Calculated properties

Crystal  Space group  System  Functional  Calculated band gap [eV]  lab value
CsTiO₆I  P312, no. 149  -3% biaxial strain in the (0001) plane, other dimensions held  PBEsol0  4.71  -
PbGe₄C  I4̄m2, no. 119  at 3 GPa  LDA  0.00  -
MgCaZn3Te5  Imm2  -  r²SCAN+D3(BJ)  1.90  -
AlPbP  P3m1, no. 156  -  HSE06  0.00  -
BaPbLu₄O₈  Amm2, no. 38  -3% biaxial strain in the (001) plane  PBEsol  2.43  -
MgCd₃Te₄  C2/m, no. 12  -  optB88-vdW  0.00  -
Rh3CuGa2  P-3m1  -  HSE06  0.00  -
Ca4N2HBr  R-3m  -  HSE12  3.58  -
AgPS  Pnma, no. 62  at 1.5 GPa  WC  0.00  -
cadmium aluminum selenide  I4̄2m, no. 121  on the lattice of CuAl2Se4  rMS-RPBEl  2.31  unstrained CdAl2Se4 (I-4): band gap = 3.08 eV (13 K, optical energy gap)
moissanite-6H (silicon carbide)  -  -0.5% biaxial strain in the (10-10) plane  PBEsol  1.88  unstrained SiC (6H, P63mc): band gap = 2.9 eV (300 K, indirect)
Cs₄TlI₄Cl  I4, no. 79  +0.8% uniaxial strain along [100]  DD-RSH-CAM  6.15  -